Simulation summary

Crystal; Space group; System; Functional; Remark; Theoretical lowest direct bandgap [eV]; expt.
GaAlPAs; P3m1; -; LDA; -; 1.180; -
calcite-type aluminum orthoborate; -; -; revTPSS; -; 6.150; -
Ga5AlP6; P3m1; -; HSE06@PBE; -; 2.422; -
SiCO4; P21; biaxially strained by +1.6% in the (010) plane; LDA; -; 6.682; -
KLaZr2O6; Pmm2; under 6 GPa pressure; HSE06@PBE; -; 5.343; -
ordered InSe0.5S0.5; R3m; -; GW (G0W0 from PBE); -; 1.197; -
PbGe3SSe3; R3m; -; PBE; -; 0.455; -
ordered Sn0.75Ge0.25S2; -; 2D form, uniaxial strain ε_xx = +3%, x ∥ shortest lattice vector; PBEsol; -; 1.121; -
Hf2ZrTi2S10; -; 2D form, uniaxial ΔL/L_0 = +1% along the in-plane direction orthogonal to a shortest lattice vector; HSE06; -; 1.864; -
Lu2GaAlO6; P-6m2; -; LDA; -; 3.212; -
Ga2AlN3; Cmc21; -; HSE06@PBE; -; 3.972; Ga2AlN3 (alloy, P63mc): band gap = 4.09 eV (film, photoluminescence peak)
magnesium hydride (MgH2); Imma; Imma symmetry before relaxation; LDA; -; 2.595; -
ordered W0.5Mo0.5O3; -; 2D form; HSE06; -; 3.545; -
Ag3SiP7; P21/m; -; LDA; -; 0.287; -
Ge2ZrTiO6; I4mm; -; HSE06; -; 3.794; -
Ge2Ga2O5; P-3m1; under 1.5 GPa pressure; LDA; -; 0.894; -
BN; F-43m; -0.8% biaxial strain in the (001) plane; r2SCAN; -; 9.573; BN (hexagonal (layered), P63/mmc): smallest direct gap = 6.42 eV (film, 300 K, photocurrent excitation spectroscopy)
HfZrO4; P-4m2; -; GW (G0W0 from LDA); -; 6.225; -
AsPN2Cl4; Cm; -; HSE06@PBE; -; 4.441; -
Na2TiMoO6; R3; +3% biaxial strain parallel to (0001), zero out-of-plane strain; HSEsol; -; 3.379; -
Ga2PAs; R3m; on the lattice of In2PAs; PBE0; -; 0.752; GaP0.5As0.5 (alloy, F-43m): smallest direct gap = 2.04 eV (polycrystal, 1e+17 carriers per cm³, 300 K, electroreflectance)
LaH2Cl; P6/mmm; -; PBE; -; 2.541; -
KAlSiO4; P31c; biaxially strained by -2% in the (0001) plane; PBEsol; -; 4.664; -
HfSnO4; I41/a; -; WC; -; 3.087; -
zinc(II) selenide (ZnSe); -; -; GW (G0W0 from PBE); -; 2.124; band gap = 2.82 eV
CdZn2Se3; P3m1; under uniaxial strain of +0.5% in the [11-20] direction; PBE0@PBE; -; 2.401; -
NbVO5; Cm; biaxially strained by -1.2% in the (001) plane; PBE; -; 2.095; -
TaSbO5; Amm2; -; GW (G0W0 from PBE); -; 3.549; -
BeCd2ZnSe4; Pm; +1.5% biaxial strain parallel to (100), zero out-of-plane strain; PBE; -; 0.926; -
cuprous selenide (Cu2Se); R-3m; -; PBE; -; 0.631; Cu2Se (fluorite, Fm-3m): band gap = 1.2 eV (300 K, direct, uncertain)
hexagonal GST-225; -; [11-20]–[0001] shear strain: +3.6%; PBE0@PBE; doubtful: the k-points may have missed a band edge, or a crossing of bands; 1.042; unstrained Ge2Sb2Te5 (hexagonal, P-3m1): optical gap = 0.5 eV
Sr2ZrTiO6; Fm-3m; biaxially strained by -2% in the (111) plane; revPBE; -; 2.401; -